Calculated properties

Calculations on low cristobalite (SiO2) with HSE06@PBE yield a calculated band-gap energy of 7.6 eV. Measurements on SiO2 (phase not stated) find a band gap of 9.0 eV (indirect). With GGA-PBE, we obtain for a (0001) surface slab of Mg3Sn (~10 Å thick, outermost Mg replaced by Zn) a calculated band-gap energy of 0.0 eV. With HSE, we obtain for clinocervantite (SbO2) a calculated band-gap energy of 3.4 eV. As measured, SbO2 (phase not stated) has an optical gap of 2.95 eV (UV spectroscopy). With r²SCAN, we obtain for the (11-20) surface of TaN (P-6m2) (8.7 Å film) a calculated band-gap energy of 0.0 eV. Experimentally, bulk TaN (ε, hexagonal, P-62m) has a band gap of 0 eV (a metal, no gap). With HSE, we obtain for Gd2LuScO6 (P2_1/c, #14) a calculated band-gap energy of 6.3 eV. Calculations on TiCoNi2Al2 (Amm2, #38) with r2SCAN+rVV10 yield a calculated band-gap energy of 0.0 eV. With PBE+D3(BJ), we obtain for HfSn2S6 (C2/m, #12) a calculated band-gap energy of 0.6 eV. Calculations on a (11-20)-oriented LuF3 surface (P-3m1, #164) (7.7 Å thick film) with HSE06@PBE yield a calculated band-gap energy of 9.2 eV. Calculations on the (100) surface of GeSiO4 (Cmmm) (6.1 Å film) with HSE06@PBE yield a calculated band-gap energy of 4.9 eV. Calculations on the (010) surface of InAlPAs (Cc) (12.2 Å film) with HSE06@PBE yield a calculated band-gap energy of 1.8 eV. With HSE06@PBE, we obtain for a (001)-oriented monoclinic HfO2 surface (5.2 Å thick film) a calculated band-gap energy of 6.1 eV. In experiments on bulk HfO2 (monoclinic, P21/c), the band gap is 5.7 eV. With PBE0, we obtain for zinc-blende CdSe a calculated band-gap energy of 1.9 eV. In experiments on it, the band gap is 1.7 eV (sphalerite, 300 K, direct). With r2SCAN+D3(BJ), we obtain for ordered InP0.5As0.5 (Pmn2_1, #31) a calculated band-gap energy of 0.3 eV. Calculations on zinc-blende GaP (F-43m, #216) with AM05 yield a calculated band-gap energy of 1.6 eV. In experiments on GaP (F-43m), the band gap is 2.26 eV (cubic, 300 K). Calculations on an ultrathin sheet of ordered MoS1.5Se0.5 (P2/m, #10) (2-layer stack) with HSE06@PBE yield a calculated band-gap energy of 1.7 eV. In experiments on MoS1.5Se0.5 (alloy, P63/mmc), the optical gap is 1.79 eV (1 layer, photoluminescence). Calculations on Sr2ZrTiO6 (I4/m, #87) with HSE03 yield a calculated band-gap energy of 3.9 eV.